At the SOGGA level, Pd2Ga3 (P-3m1) shows a theoretical E_gap of 0.00 eV.

According to rVV10, Ta2S (P4/nmm) has a volume of 17.8 Å3/atom. Experiment gives Ta2S (Pbcm) a volume of 17.35 Å³/atom (diffraction).

At the DFT (PBEsol) level, MgAl₂Se₂S₂ (P-4, no. 81) (2 + 2 superlattice) (remark: doubtful) shows a hole effective mass mh* harmonically averaged over directions of 1.312 m0.

According to DFT (r2SCAN), PuSn₂ (P6/mmm, no. 191) has a volume of 26.3 Å3/atom.

At the rVV10 level, a two-dimensional (2D) nanosheet of Te₂Se (two layers, parallel, Te over Se) (remark: doubtful) shows a valence band maximum below the vacuum level of 5.78 eV.

According to DFT (PBEsol), TaTiCo₂Pt₂Al₂ (Pmm2, no. 25) (1 + 1 superlattice) has a formation enthalpy of -0.56 eV per atom.

According to PET-OMAD-S+D3(BJ) (machine-learned potential), ZrTiSe₂H₂Br₂ (R3m, no. 160) (1 + 1 superlattice) has an elastic stiffness c44 of 15.58 GPa and an isotropic Poisson ratio (VRH) of 0.249.

At the DFT (r2SCAN) level, Cu2InAlS2Te2 (P1) shows a formation enthalpy of -0.57 eV per atom.

At the DFT (PBEsol) level, Rb₂K₂AgAuP₂ (C2, no. 5) (1 + 1 superlattice) (remark: doubtful: two programs disagree under PBEsol) shows a hole effective mass mh* harmonically averaged over directions of 1.940 m0.

According to PET-OMat-S (machine-learned potential), Sr₄Hg₃Ga (Pmm2, no. 25) has a volume of 33.8 Å3/atom.

At the DFT (r2SCAN) level, TaMoCr₂C₂ (Pm, no. 6) shows a volume of 11.4 Å3/atom.

At the DFT (r2SCAN) level, AgCO₃ (R-3c, no. 167) shows a unit cell dimension a of 4.964 angstrom, a c-axis length of 16.03 angstrom, a crystal density of 4.891 g cm⁻³, an average nearest-neighbour interatomic distance of 1.489 angstrom and a mean interatomic distance between silver and its 6 nearest neighbouring atoms of 2.294 angstrom.

At the MACE-MPA-0 (machine-learned potential) level, ZnHgAs₂P₂ (R3m, no. 160) (2 + 2 superlattice) (remark: doubtful: it relaxed to a cell whose proportions differ from the given one's by over 8%) shows a formation enthalpy of 0.12 eV per atom.

At the DFT (r2SCAN) level, Zr₈MnNi (C2/m, no. 12) (1 + 1 superlattice) (remark: doubtful: the cells may differ in a second way, such as a distortion that only some of them made, so their differences needn't come from the stated change) shows a mean interatomic distance between nickel and its 8 nearest neighbouring atoms of 2.782 angstrom.

At the DFT (PBEsol) level, IrGe (P6₃/mmc, no. 194) shows a formation enthalpy of -0.27 eV per atom. In experiments on IrGe (Pnma), the formation enthalpy is -66.21 kJ/mol (direct synthesis calorimetry).

At the MACE-MPA-0 (machine-learned potential) level, ZrSnGe2O8 (Cmmm) (2 + 2 superlattice) shows a formation enthalpy of -2.15 eV per atom.

At the DFT (r2SCAN) level, MgZrNi₄ (F-43m, no. 216) shows a near-Fermi-level density of states (DOS, window half-width ≈ 0.4 eV) of 0.686 states/eV per atom, a G_Hill of 77.35 GPa, a Young's modulus E in the Hill approximation of 200.9 GPa, an elastic stiffness c11 of 243.9 GPa, an elastic stiffness c12 of 127.4 GPa and an elastic stiffness c44 of 93.55 GPa.

At the DFT-LDA level, CaRu2SiGe (I4mm) shows a theoretical E_gap of 0.00 eV.

At the DFT (PBEsol) level, CsRbH2Te2 (P21/m) (2 + 2 superlattice) (remark: doubtful) shows an effective mass of electrons of 0.41 m0.

At the DFT (r2SCAN) level, In₂Au₄BiSb (Amm2, no. 38) (2 + 2 superlattice) shows a crystal density of 12.48 g cm⁻³, an average nearest-neighbour interatomic distance of 2.835 angstrom, a unit cell dimension a of 16.80 angstrom, a b of 3.965 angstrom, a c-axis length of 10.78 angstrom and a mean interatomic distance between antimony and its 5 nearest neighbouring atoms of 2.856 angstrom.

According to r2SCAN-L, MoWO₆ (P3, no. 143) (2 + 2 superlattice) has a volume of 12.2 Å3/atom.

According to DFT (r2SCAN), BaSrIn₂Sn₂H₂ (Pc, no. 7) (2 + 2 superlattice) has a theoretical E_gap of 0.70 eV.

According to DFT (PBEsol), Zr₂CN (Pmmm, no. 47) (3 + 3 superlattice) has a theoretical E_gap of 0.00 eV.

According to RPA@r2SCAN, NbSiC₂ (Pmc2₁, no. 26) has a formation enthalpy of 0.09 eV per atom.